Computed values

Formula & Symmetry & System & Functional & Volume [Å³ per atom] & experiment \\
\hline
tetragonal Sc$_2$Rh$_4$IrAlB$_2$ & P4/mbm, no. 127 & - & DFT-r2SCAN & 13 & - \\
trigonal AlTiTaO$_6$ & P321, no. 150 & - & DFT-HSE06 & 10 & - \\
orthorhombic Pb$_2$InGaTe$_5$ & Cmc2$_1$, no. 36 & - & r²SCAN+rVV10 & 36 & - \\
NiPd6Se4 & P21 & - & DFT-r2SCAN & 17 & - \\
half-Heusler lanthanum platinum bismuthide & - & - & DFT-r2SCAN & 28 & - \\
cubic HfZn$_3$ & Pm-3m, no. 221 & - & DFT-r2SCAN & 16 & - \\
LiInSnP2S & Pca21 & - & DFT-r2SCAN & 24 & - \\
monoclinic HfMo$_2$O$_6$ & P2$_1$/c, no. 14 & - & r²SCAN+rVV10 & 11 & - \\
orthorhombic Sc$_2$Ta$_3$Ir$_5$ & Cmcm, no. 63 & - & DFT-r2SCAN & 17 & - \\
Na2Zn2O3 & P41212 & - & DFT-r2SCAN & 13 & Na2Zn2O3 (P21/c): volume = 12.91 Å³/atom (diffraction) \\
Co3WN5 & P3m1 & - & DFT-r2SCAN & 10 & - \\
orthorhombic ZnCoO$_2$ & Pna2$_1$, no. 33 & - & r²SCANh & 12 & - \\
monoclinic Be$_4$SnS$_4$ & Pm, no. 6 & - & r²SCAN+rVV10 & 16 & - \\
monoclinic Sr$_2$Lu$_2$O$_5$ & P2$_1$/m, no. 11 & - & DFT-r2SCAN & 15 & - \\
trigonal Cu$_6$InP$_3$ & P3m1, no. 156 & - & r²SCAN+rVV10 & 15 & - \\
monoclinic SrMo$_5$O$_8$ & P2$_1$/c, no. 14 & - & DFT-r2SCAN & 12 & - \\
orthorhombic CuSnP & Pnma, no. 62 & - & r²SCAN+rVV10 & 20 & - \\
orthorhombic MoFeC & Pna2$_1$, no. 33 & - & DFT-r2SCAN & 11 & - \\
orthorhombic V$_2$Mn$_3$Ge & Immm, no. 71 & - & DFT-r2SCAN & 14 & - \\
monoclinic VMoC & P2$_1$/c, no. 14 & - & DFT-r2SCAN & 12 & - \\
tetragonal Co$_3$Cu$_5$ & P4/mmm, no. 123 & - & DFT-PBEsol & 11 & - \\
tetragonal strontium sulfate (SrSO$_4$) & I4$_1$/a, no. 88 & - & DFT-r2SCAN & 13 & SrSO4 (Pnma): volume = 12.78 Å³/atom (diffraction) \\
orthorhombic Co$_2$Pd$_{14}$S$_7$ & Fmm2, no. 42 & - & DFT-r2SCAN & 16 & - \\
trigonal CaMg$_3$Zn$_2$P$_4$ & P-3m1, no. 164 & - & DFT-r2SCAN & 19 & - \\
GeO & C2/m & no spin & r²SCAN+rVV10 & 16 & - \\
delafossite silver ferrite & R-3m, no. 166 & - & r²SCAN+U & 12 & volume = 12.39 Å³/atom (diffraction) \\
Cu3AgPO2 & P1 & - & r²SCAN+rVV10 & 13 & - \\
orthorhombic HfFeP & Pnma, no. 62 & no spin & DFT-r2SCAN & 13 & - \\
trigonal NaCuMnSe$_2$ & P3m1, no. 156 & - & DFT-r2SCAN & 21 & - \\
Ag2Cu3O4 & C2/m & - & r²SCAN+U & 12 & - \\
Zn2TiO4 & P4322 & - & DFT-r2SCAN & 11 & volume = 10.81 Å³/atom (diffraction) \\
Zn3CoTe5 & P3 & - & r²SCAN+rVV10 & 26 & - \\